| Crystal | Symmetry | experiment | Method | V(300 K) from r2SCAN with phonon contributions [Å3/atom] |
|---|---|---|---|---|
| cubic Co₃FeLu₂ | P4₃32 | - | r2SCAN, at 300 K with vibrations | 15.15 |
| frankdicksonite (BaF₂) | - | volume 19.86 Å³/atom (diffraction) | r2SCAN, at 300 K with vibrations | 20.18 |